DFT results

| Crystal | Symmetry | Theory | Result | experiment |
|---|---|---|---|---|
| TiNbN2 | P-6m2 | MACE-MPA-0 (machine-learned potential) | elastic stiffness c44 72.88 GPa; Poisson's ratio (Hill) 0.313; isotropic aggregate V_P 8.703 km/s; S-wave velocity of the polycrystalline material 4.544 km/s; Debye temperature Θ_D from the average sound velocity 694.0 K | - |
| Al3Ag | P4/mmm | PET-OMAD-S (machine-learned potential) | elastic stiffness c44 30.23 GPa; Poisson's ratio (Hill) 0.329; isotropic aggregate V_P 5.304 km/s; S-wave velocity of the polycrystalline material 2.678 km/s; Debye temperature Θ_D from the average sound velocity 353.7 K | - |
| TaMo2 | P-3m1 | PET-MAD-S 1.6 (machine-learned potential) | elastic stiffness c44 87.48 GPa; Poisson's ratio (Hill) 0.297; isotropic aggregate V_P 4.788 km/s; S-wave velocity of the polycrystalline material 2.572 km/s; Debye temperature Θ_D from the average sound velocity 336.4 K | - |
| CdCS3 | R-3c | SevenNet-l3i5 (machine-learned potential) | elastic stiffness c44 6.23 GPa; Poisson's ratio (Hill) 0.417; isotropic aggregate V_P 4.091 km/s; S-wave velocity of the polycrystalline material 1.540 km/s; Debye temperature Θ_D from the average sound velocity 188.3 K | - |
| ordered Hg0.5Zn0.5S | P3m1 | PET-OMAD-S (machine-learned potential) | elastic stiffness c44 20.14 GPa; Poisson's ratio (Hill) 0.347; isotropic aggregate V_P 3.900 km/s; S-wave velocity of the polycrystalline material 1.887 km/s; Debye temperature Θ_D from the average sound velocity 225.0 K | - |
| fcc Ag | - | PBEsol | elastic stiffness c44 53.59 GPa; Poisson's ratio (Hill) 0.365; isotropic aggregate V_P 3.920 km/s; S-wave velocity of the polycrystalline material 1.807 km/s; Debye temperature Θ_D from the average sound velocity 237.4 K | C44 46.1 GPa (single crystal), Poisson's ratio 0.37 (fcc, 298 K), longitudinal speed of sound 3.6 km/s (isotropic), transverse speed of sound 1.6 km/s (0.99 fine), Debye temperature 225 K (fcc, bulk value) |
| GePbC2 | P-4m2 | PET-MAD-S 1.6+D3(BJ) (machine-learned potential) | elastic stiffness c44 108.4 GPa; Poisson's ratio (Hill) 0.232; isotropic aggregate V_P 5.372 km/s; S-wave velocity of the polycrystalline material 3.172 km/s; Debye temperature Θ_D from the average sound velocity 425.2 K | - |
| RuNbCN | R3m | r²SCAN | elastic stiffness c44 34.18 GPa; Poisson's ratio (Hill) 0.352 | - |
| K2PtC2 | P-3m1 | PET-OMAD-S (machine-learned potential) | elastic stiffness c44 5.98 GPa; Poisson's ratio (Hill) 0.303 | - |
| PdRuGe | F-43m | PET-OMat-S (machine-learned potential) | elastic stiffness c44 38.41 GPa; Poisson's ratio (Hill) 0.358; isotropic aggregate V_P 5.048 km/s; S-wave velocity of the polycrystalline material 2.372 km/s; Debye temperature Θ_D from the average sound velocity 313.7 K | - |
| B2 MgAg | - | PBEsol | elastic stiffness c44 56.61 GPa; Poisson's ratio (Hill) 0.319 | C44 51.7 GPa (beta', single crystal, 77 K) |
| chalcopyrite CuInSe2 | - | PET-OMAD-S (machine-learned potential) | elastic stiffness c44 29.88 GPa; Poisson's ratio (Hill) 0.350; isotropic aggregate V_P 3.871 km/s; S-wave velocity of the polycrystalline material 1.857 km/s; Debye temperature Θ_D from the average sound velocity 215.2 K | Poisson's ratio 0.35 (polycrystal, 295 K, from pulse-echo speeds of sound), longitudinal speed of sound 3.77 km/s (diamond-like, literature experiment), transverse speed of sound 2.1 km/s (diamond-like, literature experiment), Debye temperature 218 K (chalcopyrite) |